Within optB86b-vdW, trigonal SrSn2Si2 (strontium tin silicide) [P-3m1] is found to have an atomic volume of 26.7 Å^3/atom.
GeSi7C8 [R3m] was studied in PBEsol, where its m_h* (harmonic average over directions) equals 0.650 mₑ.
Within PBE, MgZnO2 [R3m] (-1.6% biaxial strain in the (0001) plane) (remark: without LO-TO splitting) is found to have a top zone-centre optical mode of 540 cm^-1.
Within PET-OMat-S (machine-learned potential), B1 PbS (remark: without LO-TO splitting) is found to have a top zone-centre optical mode of 41 cm^-1. When it is measured, the highest zone-centre phonon is 65.04 cm⁻¹ (300 K, zone-centre TO phonon).